{"formula": "ZrTiCu2", "sg": "P3m1", "xc": "PBE", "maximum on-site magnetic moment [Bohr magnetons]": 0.65, "μ_0M_s [T]": 0.03, "absolute DOS spin polarization at E_F [%]": 6, "energy of the lowest non-ferromagnetic order relative to the ferromagnetic state [meV per magnetic atom]": 3}
{"formula": "RhMoF6", "sg": "R-3", "xc": "r2SCAN+U", "remark": "the magnetic order is undecided", "maximum on-site magnetic moment [Bohr magnetons]": 1.74, "μ_0M_s [T]": 0.34, "energy of the lowest non-ferromagnetic order relative to the ferromagnetic state [meV per magnetic atom]": 0.0}
{"formula": "Ru2FeSn", "sg": "Fm-3m", "xc": "r2SCAN", "maximum on-site magnetic moment [Bohr magnetons]": 3.35, "μ_0M_s [T]": 0.86, "absolute DOS spin polarization at E_F [%]": 8, "energy of the lowest non-ferromagnetic order relative to the ferromagnetic state [meV per magnetic atom]": 45, "measured": "ordered moment 3.16 μB (for Fe, at 15 K, by neutron diffraction, on a powder), saturation moment per atom 0.825 μB (Heusler, 77 K, in a field of 7 kOe)"}
{"formula": "Mn3Li4H2S6", "sg": "C2", "xc": "r2SCAN", "maximum on-site magnetic moment [Bohr magnetons]": 4.20, "μ_0M_s [T]": 0.21, "energy of the lowest non-ferromagnetic order relative to the ferromagnetic state [meV per magnetic atom]": -335}
{"formula": "Ir3RhCo2Fe2", "sg": "R3m", "xc": "r2SCAN", "maximum on-site magnetic moment [Bohr magnetons]": 3.31, "μ_0M_s [T]": 1.66, "absolute DOS spin polarization at E_F [%]": 67, "energy of the lowest non-ferromagnetic order relative to the ferromagnetic state [meV per magnetic atom]": 37}
{"formula": "Rb2AgGdCl6", "sg": "Fm-3m", "xc": "r2SCAN+rVV10", "remark": "the magnetic order is undecided", "maximum on-site magnetic moment [Bohr magnetons]": 6.93, "μ_0M_s [T]": 0.27, "energy of the lowest non-ferromagnetic order relative to the ferromagnetic state [meV per magnetic atom]": 0.0}
{"formula": "Cs2ZnCo2Te4", "sg": "P42/nnm", "xc": "r2SCAN+rVV10", "maximum on-site magnetic moment [Bohr magnetons]": 2.25, "μ_0M_s [T]": 0.00, "energy of the lowest non-ferromagnetic order relative to the ferromagnetic state [meV per magnetic atom]": -123}
{"formula": "NiCeSi2", "sg": "Cmcm", "xc": "r2SCAN", "maximum on-site magnetic moment [Bohr magnetons]": 0.64, "μ_0M_s [T]": 0.00, "absolute DOS spin polarization at E_F [%]": 0.0, "energy of the lowest non-ferromagnetic order relative to the ferromagnetic state [meV per magnetic atom]": -14}
{"formula": "AgNaK2F6", "sg": "Fm-3m", "xc": "r2SCAN", "maximum on-site magnetic moment [Bohr magnetons]": 0.97, "μ_0M_s [T]": 0.00, "energy of the lowest non-ferromagnetic order relative to the ferromagnetic state [meV per magnetic atom]": -7}
{"formula": "Mn2NiLiF7", "sg": "P-1", "xc": "r2SCAN+U", "maximum on-site magnetic moment [Bohr magnetons]": 4.17, "μ_0M_s [T]": 0.73, "energy of the lowest non-ferromagnetic order relative to the ferromagnetic state [meV per magnetic atom]": -13}
{"formula": "MoKF4", "sg": "Immm", "xc": "PBE", "maximum on-site magnetic moment [Bohr magnetons]": 0.83, "μ_0M_s [T]": 0.00, "energy of the lowest non-ferromagnetic order relative to the ferromagnetic state [meV per magnetic atom]": -557}
{"formula": "Fe5Li3O9", "sg": "P2_1", "xc": "r2SCAN", "maximum on-site magnetic moment [Bohr magnetons]": 3.55, "μ_0M_s [T]": 0.00, "energy of the lowest non-ferromagnetic order relative to the ferromagnetic state [meV per magnetic atom]": -404}
{"formula": "VFeI", "sg": "P-3m1", "xc": "r2SCAN+rVV10", "maximum on-site magnetic moment [Bohr magnetons]": 2.70, "μ_0M_s [T]": 0.13, "absolute DOS spin polarization at E_F [%]": 5}
{"formula": "Y2ScGe2", "sg": "P4/mbm", "xc": "r2SCAN", "maximum on-site magnetic moment [Bohr magnetons]": 0.16, "μ_0M_s [T]": 0.06, "absolute DOS spin polarization at E_F [%]": 1, "energy of the lowest non-ferromagnetic order relative to the ferromagnetic state [meV per magnetic atom]": 5}
{"formula": "Ir4FeMn", "sg": "P4/mmm", "xc": "r2SCAN", "maximum on-site magnetic moment [Bohr magnetons]": 3.36, "μ_0M_s [T]": 0.00, "absolute DOS spin polarization at E_F [%]": 0.0, "energy of the lowest non-ferromagnetic order relative to the ferromagnetic state [meV per magnetic atom]": -167}
{"formula": "Co2Mn2Si", "sg": "I4_1md", "xc": "r2SCAN+rVV10", "maximum on-site magnetic moment [Bohr magnetons]": 3.33, "μ_0M_s [T]": 0.00, "absolute DOS spin polarization at E_F [%]": 0.0, "energy of the lowest non-ferromagnetic order relative to the ferromagnetic state [meV per magnetic atom]": -93}